DFT results

Q: What does SOGGA give for the point defect Zr_Sc in a sheet of scandium selenide (ScSe2) (substituted fraction x = 1/12)?
A: The net spin moment of the cell is 1 μB and the largest spin moment on one atom is 0.265 μB.

Task: estimate the r2SCAN meta-GGA result for the point defect V_Sn⁰ (next to 2 S and 4 Se) in Sn2Ge3S2Se3 in Cm (50-atom host supercell, chemical potentials taken from the elemental phases) (remark: doubtful: it includes the strain energy of another functional's geometry).
Answer: formation energy -0.20 eV

Task: estimate the rVV10 result for an ultrathin sheet of CdPSe2S in C2/m (number of layers: 1).
Answer: ionization potential 5.86 eV

Q: What does r2SCAN meta-GGA give for the point defect Ni_Al (next to 3 P and 1 Sb) in Ga3AlP3Sb in P3m1 (substituted fraction x = 1/6) (remark: doubtful: the moment doesn't fit the electron count, so bands are partly filled on this k-mesh)?
A: The net spin moment of the cell is 1.75 μB and the largest spin moment on one atom is 1.075 μB.

Task: estimate the DFT (PBEsol) result for the point defect N_i⁰ in ZrV6Sn4 intermetallic in C2/m (supercell of 33 atoms) (remark: doubtful: it relaxed to a cell whose proportions differ from the given one's by over 8%).
Answer: density of states within about 0.4 eV of the Fermi level 0.702 states/eV per atom

Task: estimate the r2SCAN meta-GGA result for the point defect Zr_Mo in MoAl5 intermetallic in R-3c (substituted fraction x = 1/8).
Answer: density of states within about 0.4 eV of the Fermi level 0.220 states/eV per atom

Q: What does DFT (PBEsol) give for the point defect V_Nb⁰ (site 1 of 2) in MgGeNb2O8 in Cm (supercell of 36 atoms) (remark: doubtful)?
A: The net spin moment of the cell is 5 μB and the largest spin moment on one atom is 1.053 μB.

Q: What does MS-PBEl give for Ta5Nb5W2 intermetallic in C2/m?
A: The density of states within about 0.4 eV of the Fermi level is 1.128 states/eV per atom.

Task: estimate the HSE06 hybrid DFT result for a (100)-oriented stannite Ag2CdGeSe4 surface (8.8 Å thick layer).
Answer: computed smallest direct gap 1.386 eV

Q: What does HSE06 hybrid DFT give for a (100) slab of CoNi3Cu2 intermetallic in Pmn2_1 (7.4 Å thick layer)?
A: The density of states within about 0.2 eV of the Fermi level is 0.276 states/eV per atom, the spin polarisation near the Fermi level is 4.09 % and the largest spin moment on one atom is 2.113 μB.

Task: estimate the optPBE-vdW result for a (10-10) slab of AgCuAl3 intermetallic in P-3m1 (11.0 Å thick layer).
Answer: work function 4.62 eV

Q: What does DFT (PBEsol) give for zirconium zinc nitride (Zr2ZnN) in R-3m?
A: The bulk modulus is 135 GPa.

Q: What does r2SCAN meta-GGA give for the point defect Mg_Sn in ilmenite zinc tin trioxide (substituted fraction x = 1/8)?
A: The computed widest gap near the Fermi level is 2.144 eV and the computed gap between filled and empty levels is 0.000 eV.
Experimentally, undoped ZnSnO3 (R-3) has an optical gap of 3.7 eV (at an unstated temperature, by optical absorption).

Q: What does r²SCAN+SOC give for the point defect H_i⁰ in indium gallium telluride (In5Ga3Te8) in I4/mmm (32-atom host supercell, chemical potentials taken from the elemental phases) (remark: doubtful: it includes the strain energy of another functional's geometry)?
A: The formation energy is 0.37 eV.

Task: estimate the DFT (PBEsol) result for a (010) slab of NbW intermetallic in Amm2 (11.2 Å thick layer).
Answer: computed band gap 0.00 eV

Task: estimate the HSE06 hybrid DFT result for the (001) surface of Y3Fe4Ga4 in I-43m (3.6 Å film).
Answer: computed band gap 0.00 eV